DFT results

InSiTe3, sheet, -1.5% biaxial strain in its plane / HSE06 (remark: doubtful) / direction-averaged hole mass m_h (harmonic mean) 0.311 m_0
monoclinic Au5In (P2/m, monoclinic) / PBEsol / cell volume per atom 17.6 A^3/atom
monoclinic C10H4Br2N4S4 (P21/c, monoclinic), at 2 GPa / r2SCAN+rVV10 / m_e* 1.55 m_0
CoNi3Si8 (Cmmm), +2.25% biaxial strain in the (010) plane, other dimensions held / PBEsol / DOS near E_F (about ±0.4 eV) 0.227 states/eV per atom / E(ε) − E(0) 13.42 meV atom⁻¹ / average in-plane stress (tensile positive) 7.170 GPa
orthorhombic Cs2KRbMg2Cd2Sb4 (Fmm2, orthorhombic), +2.4% uniaxial strain along [100] / TASK / direction-averaged hole mass m_h (harmonic mean) 0.462 m_0
AlB2-type CrB2 (P6/mmm, hexagonal), +1% biaxial strain in the (0001) plane / PBEsol / magnetic moment 0.15 Bohr magnetons per atom
Co4PtAl5 (P4/mmm), +1.6% biaxial strain in the (001) plane / PBEsol / cell volume per atom 12.0 A^3/atom
YBO2Se (Cmc21), -1.2% uniaxial strain along [010] / r²SCAN (remark: doubtful) / direction-averaged hole mass m_h (harmonic mean) 0.745 m_0
tetragonal ZrWCoSi2 (I-4m2, tetragonal) / LDA (remark: doubtful: it includes the strain energy of another functional's geometry) / formation enthalpy -0.42 eV/atom
triclinic NaAgI6 (P-1, triclinic), -0.75% biaxial strain in the (001) plane / MS-PBEl (remark: doubtful) / direction-averaged hole mass m_h (harmonic mean) 0.988 m_0
rhombohedral MgCuCl3 (R-3, rhombohedral) / HSE06 / computed band gap 4.48 eV
tetragonal Al2GeS (I-42d, tetragonal) / PBEsol / m_e* 0.31 m_0
SnTiO3 (Amm2), on the lattice of GeTiO3 / PBEsol / direction-averaged hole mass m_h (harmonic mean) 0.404 m_0
orthorhombic FeSi2 (Cmce, orthorhombic), -3% biaxial strain in the (010) plane / HSE06 / computed min. direct gap 1.843 eV / direction-averaged hole mass m_h (harmonic mean) 0.291 m_0 / E(ε) − E(0) 30.96 meV atom⁻¹ / average in-plane stress (tensile positive) -14.53 GPa; vs experimental value: unstrained FeSi2 (Cmce): hole mass 0.9 m_e (multi-band fit to Udono's measured conductivity); unstrained FeSi2 (beta-FeSi2, Cmce): smallest direct gap 0.89 eV (single crystal, 80 K, photoconductivity)
orthorhombic SeO2 (Pmc21, orthorhombic), -0.75% biaxial strain in the (100) plane / PBE0 / computed min. direct gap 6.208 eV / median optical excitation energy 9.477 eV
Ti2MoPt (P4/mmm) / HSE06 / DOS near E_F (about ±0.2 eV) 0.474 states/eV per atom
orthorhombic RuW3Ni2Cu2Al8 (Fmmm, orthorhombic) / BEEF-vdW / cell volume per atom 14.0 A^3/atom
tetragonal CuGa2AsS2 (I-4m2, tetragonal) / HSE06 / computed band gap 1.20 eV
Hf2CoIn (P4/mmm), spins alternating (001) planes / r2SCAN-L (remark: doubtful: it includes the strain energy of another functional's geometry) / relative energy (reference: run with ferromagnetic initial moments) -4.15 meV per Co atom
monoclinic Cr3AgSe8 (C2/m, monoclinic), spins ferromagnetic / HSEsol / largest atomic spin magnetic moment 3.215 μB
rock-salt ScN (Fm-3m), +0.5% biaxial strain in the (001) plane / r²SCAN / cell volume per atom 11.6 A^3/atom; vs experimental value: unstrained ScN (Fm-3m): volume 10.94 Å³/atom (diffraction)
rhombohedral Ca4Co3Ir3Pb2 (R-3m, rhombohedral), +3% biaxial strain in the (0001) plane, other dimensions held / r²SCAN / avg. NN distance r_NN 2.880 Å / shortest Ca–X distance (X in the first shell) 3.029 Å / d_max from Ca to its first coordination shell 3.715 Å
rhombohedral Zn2In2S5 (R3m, rhombohedral), -1.5% biaxial strain in the (11-20) plane / rev-vdW-DF2 / cell volume per atom 21.9 A^3/atom; vs experimental value: unstrained Zn2In2S5 (R3m): volume 22.00 Å³/atom (diffraction)
RuRhCo2Al4 (I4/mmm), -0.75% biaxial strain in the (001) plane / optB88-vdW / DOS near E_F (about ±0.2 eV) 0.275 states/eV per atom